First-principles data

| Compound | Space group | Case | Functional | Average volume per atom [Å^3/atom] | expt. |
|---|---|---|---|---|---|
| Ag2ZnSiS2Te2 | C2 | - | hybrid DFT (HSE06) | 25.2 | - |
| Pt5AlGa | P4/mmm | - | DFT (PBEsol) | 15.4 | - |
| ScSI | R3̄m | - | optB88-vdW | 27.6 | - |
| ScF3 | P-3m1 | - | rev-vdW-DF2 | 12.1 | ScF3 (Pm-3m): volume 16.15 Å³/atom (300 K, diffraction) |
| SnGa₅ | Cmmm | - | SOGGA | 18.9 | - |
| Mg₃Sr₂AsP₇ | Cm | - | DFT (PBEsol) | 20.9 | - |
| Ti₃La₄O₁₂ | R3̄ | +2.25% equibiaxial strain in (0001) | DFT (PBEsol) | 12.4 | unstrained Ti3La4O12 (R-3): volume 12.33 Å³/atom (diffraction) |
| Pt₃Se₄Te₂ | P3m1 | +0.8% uniaxial deformation along [112̄0] | HSE06+D3(BJ) | 20.3 | - |